Task: estimate the DFT (LDA) result for MgZnO₂ (R3m) (remark: without LO-TO splitting).
Answer: highest-frequency Γ mode without LO–TO splitting 568 cm-1

In the lab, SnO2 (rutile (cassiterite), P42/mnm) at ambient pressure shows a highest zone-centre phonon of 773 cm⁻¹ (Raman).
Task: estimate the DFT-PBEsol result for rutile tin(IV) oxide (P4₂/mnm) (at 8 GPa) (remark: without LO-TO splitting).
Answer: highest-frequency Γ mode without LO–TO splitting 781 cm-1

Task: estimate the TPSS result for GaAlPSb (Pmm2) (remark: without LO-TO splitting).
Answer: highest-frequency Γ mode without LO–TO splitting 386 cm-1

Task: estimate the DFT-PBEsol result for half-Heusler MgPtSb (F-43m) (remark: without LO-TO splitting).
Answer: highest-frequency Γ mode without LO–TO splitting 241 cm-1